DFT results

Ga2ScAlO6 [C2/m], on the lattice of Lu2ScAlO6 by vdW-DF2 -> computed smallest valence-to-conduction band gap at the same k-point 0.598 eV
Sn2Pb5Se2Te5 [R3m, rhombohedral], at 3 GPa by PBEsol (remark: doubtful: the gap is so narrow that the bands may be crossed or inverted) -> computed smallest valence-to-conduction band gap at the same k-point 0.109 eV
AlB5N6 [P3m1, trigonal], at 6 GPa by PBEsol -> computed smallest valence-to-conduction band gap at the same k-point 4.389 eV
K2Ag2TiSe4 [C222] by LDA -> computed smallest valence-to-conduction band gap at the same k-point 1.413 eV
TiZrGe2O8 [I-4, tetragonal], +1.2% biaxial strain in the (001) plane by HSE06 -> computed smallest valence-to-conduction band gap at the same k-point 4.304 eV, directional harmonic mean hole mass ⟨1/mh*⟩⁻¹ 0.966 m0, energy relative to the unstrained structure 4.377 meV per atom, mean biaxial stress (tension positive) 5.842 GPa
C6H10BrNO2 [P-1] by HSE06+D3 -> computed smallest valence-to-conduction band gap at the same k-point 6.123 eV
AsS2 [C2/m, monoclinic], +1% uniaxial strain along [010] by PBEsol+D3 -> computed smallest valence-to-conduction band gap at the same k-point 1.435 eV
Bi3SbSe2Te4 [Pm, monoclinic] by r2SCAN+D3(BJ) -> computed smallest valence-to-conduction band gap at the same k-point 0.444 eV
C3H3N7O3 [P-1, triclinic], -0.8% biaxial strain in the (100) plane by HSE06+D3 -> computed smallest valence-to-conduction band gap at the same k-point 4.434 eV, directional harmonic mean hole mass ⟨1/mh*⟩⁻¹ 4.026 m0, energy relative to the unstrained structure 0.307 meV per atom, mean biaxial stress (tension positive) -0.256 GPa
C16H30Si2 [P-1], at 0.5 GPa by sX-LDA -> computed smallest valence-to-conduction band gap at the same k-point 4.518 eV, directional harmonic mean hole mass ⟨1/mh*⟩⁻¹ 3.262 m0
C4H12I6O4Ta2 [P-1, triclinic], on the lattice of C4H12Br6O4Ta2 by DD-RSH-CAM -> computed smallest valence-to-conduction band gap at the same k-point 3.059 eV
LuSrF5 [C2/c, monoclinic] by HSE06 -> computed smallest valence-to-conduction band gap at the same k-point 9.283 eV
C10H12N2 [Cc, monoclinic], at 2 GPa by HSE06+D3(BJ) -> computed smallest valence-to-conduction band gap at the same k-point 3.906 eV
Ga2S2Te [I41md], +1% uniaxial strain along [100] by r2SCAN -> computed smallest valence-to-conduction band gap at the same k-point 2.593 eV
Mg3Hg5S7Se [P3m1] by B3LYP -> computed smallest valence-to-conduction band gap at the same k-point 0.902 eV
Al3Sc4N7 [R3m, rhombohedral] by HSE06 -> computed smallest valence-to-conduction band gap at the same k-point 2.547 eV, directional harmonic mean hole mass ⟨1/mh*⟩⁻¹ 0.449 m0
C15H10O2 [P-1, triclinic], at 0.5 GPa by GW (G0W0@r2SCAN) -> computed smallest valence-to-conduction band gap at the same k-point 3.488 eV
NaNbWO6 [P-421m] by HSE06 -> computed smallest valence-to-conduction band gap at the same k-point 3.915 eV
Al5Ga3PAs7 [R3m, rhombohedral] by MVS -> computed smallest valence-to-conduction band gap at the same k-point 2.479 eV
ordered Cd0.2Zn0.8Se [I-4m2, tetragonal] by TASK -> computed smallest valence-to-conduction band gap at the same k-point 2.522 eV; vs observed: Cd0.2Zn0.8Se (alloy, zincblende, F-43m): band gap 2.37 eV (film, 300 K, spectroscopic ellipsometry)
Al6Se5S [P3m1, trigonal], -1.5% biaxial strain in the (0001) plane by GLLB-SC -> computed smallest valence-to-conduction band gap at the same k-point 3.618 eV
NaCaIrH6 [P4/nmm], +1.6% biaxial strain in the (001) plane by MS-B86bl -> computed smallest valence-to-conduction band gap at the same k-point 3.665 eV
Cu2ZnSiSe4 (copper zinc silicon selenide) [Pmn2_1, orthorhombic], at 2 GPa by HSE06 -> computed smallest valence-to-conduction band gap at the same k-point 1.822 eV, median energy of optical excitations 6.178 eV; vs observed: Cu2ZnSiSe4 (wurtz-stannite, Pmn21) at ambient pressure: smallest direct gap 2.35 eV (300 K)
chalcopyrite magnesium silicon diphosphide, -4.5% uniaxial strain along [110], other dimensions held by LDA -> computed smallest valence-to-conduction band gap at the same k-point 1.151 eV; vs observed: unstrained MgSiP2 (chalcopyrite, I-42d): band gap 2.34 eV (UV-vis-NIR transmittance)
Cu4Ge2TeSSe4 [Cm, monoclinic], -1% biaxial strain in the (010) plane by HSE06 -> computed smallest valence-to-conduction band gap at the same k-point 0.962 eV, energy relative to the unstrained structure 1.541 meV per atom, mean biaxial stress (tension positive) -1.207 GPa
Sc2Sr2O5 [P4/mmm, tetragonal] by HSE06 -> computed smallest valence-to-conduction band gap at the same k-point 3.489 eV
C8H20AuF6N4P [C2/m, monoclinic], at 4 GPa by TPSSh (remark: doubtful: the k-points may have missed a band edge, or a crossing of bands) -> computed smallest valence-to-conduction band gap at the same k-point 4.503 eV
GeH3Br [Cmc2_1, orthorhombic] by HSEsol -> computed smallest valence-to-conduction band gap at the same k-point 5.376 eV
8H-SiC [P63mc], -1.6% biaxial strain in the (11-20) plane by GFN1-xTB (tight binding) -> computed smallest valence-to-conduction band gap at the same k-point 2.827 eV; vs observed: unstrained SiC (3C, F-43m): smallest direct gap 6.0 eV (298 K)
CsMg3ZnPAs2 [Pmm2], -1.5% biaxial strain in the (010) plane, other dimensions held by SCAN0 -> computed smallest valence-to-conduction band gap at the same k-point 2.516 eV, median energy of optical excitations 5.748 eV
β-InSe [P63/mmc], +1.2% shear strain between [1-100] and [11-20] by HSE06+D3 -> computed smallest valence-to-conduction band gap at the same k-point 1.270 eV, energy relative to the unstrained structure 0.334 meV per atom, shear stress σs 0.285 GPa; vs observed: unstrained InSe (P63/mmc): band gap 1.34 eV (single crystal, 17 K, optical absorption edge)
C4H5NO3 [P212121], at 4 GPa by GW (G0W0@r2SCAN) -> computed smallest valence-to-conduction band gap at the same k-point 7.062 eV